DFT results

Q: What does MACE-MPA-0 (machine-learned potential) give for W₂MoO₉ [No. 65] (remark: without LO-TO splitting)?
A: The highest phonon wavenumber at q = 0 (without LO–TO splitting) is 926 cm-1.

Task: estimate the EAM (force field) result for hcp Au [No. 194] (strained +5.4% in shear between [11̄00] and [0001]) (remark: without LO-TO splitting).
Answer: highest phonon wavenumber at q = 0 (without LO–TO splitting) 115 cm-1

Task: estimate the r2SCAN+D3(BJ)-ATM result for ordered NbSe₀.₅S₀.₅ [No. 187] (fixed V₂SeS cell).
Answer: calculated band-gap energy 0.0 eV

Task: estimate the LDA result for WPCl [P-6m2] (at 1 GPa).
Answer: calculated band-gap energy 0.0 eV

Q: What does r²SCAN give for Sn4S5Se3 [P3m1] (remark: doubtful: it includes the strain energy of another functional's geometry)?
A: The E_form is -0.4 eV/atom.

Q: What does r²SCAN give for rhombohedral FeF₃ ((0001) biaxial strain, ε = -1.5%)?
A: The net spin moment is 0.0 μB/atom.

Q: What does PBE give for Al₃P₂As [No. 156]?
A: The min. optical phonon freq. at Γ (imag. as negative) is 53.80 cm-1 and the orientationally averaged electronic relative permittivity ε_r,∞ is 8.587.

Q: What does HSEsol give for ordered InAs₀.₅Sb₀.₅ [No. 156]?
A: The calculated band-gap energy is 0.0 eV.
In the lab, InAs0.5Sb0.5 (alloy, zinc blende, F-43m) shows a band gap of 0.11 eV (film, 5 K, magneto-infrared transmission).